First-principles data

We ran GW (G0W0@HSE06) on K₉(CN₂)₄(N₃) in P1, triclinic (start: HSE06) and found that its theoretical band gap is 6.07 eV. We ran DD-RSH-CAM with spin-orbit coupling on orthorhombic HgO and found that its theoretical band gap is 3.79 eV. In experiments on it, the band gap is 1.9 eV (powder). When Al₃BO₆ in P2₁, monoclinic is calculated with DD-r²SCANH, the theoretical band gap is 9.88 eV. We ran DFT-HSE06 on La2Se3 in P-3m1 and found that its theoretical band gap is 2.53 eV. As measured, La2Se3 (I-43d) has a band gap of 2.3 eV. We ran DFT-HSE06 on Li3NbO4 in P21/m and found that its theoretical band gap is 6.80 eV. We ran DFT-HSE06 on NaBaH₃ in I4/mcm, tetragonal and found that its theoretical band gap is 3.29 eV. When Na₃NbO₄ in P2/c, monoclinic (no spin) is calculated with DFT-r2SCAN, the theoretical band gap is 4.44 eV. We ran DFT-HSE06 on K₂PtBi₂ in P2₁/c, monoclinic and found that its theoretical band gap is 0.29 eV. We ran rev-vdW-DF2 on LiBiO2 in P4mm and found that its theoretical band gap is 1.60 eV. We ran DFT-r2SCAN on Sc6Rh8Pt8Si7 in Fm-3m and found that its theoretical band gap is 0.00 eV. When BaSrZr₂O₆ in P4/mmm, tetragonal is calculated with DFT-HSE06, the theoretical band gap is 4.77 eV. When ThZrFe₄ in F-43m, cubic is calculated with DFT-r2SCAN, the theoretical band gap is 0.00 eV.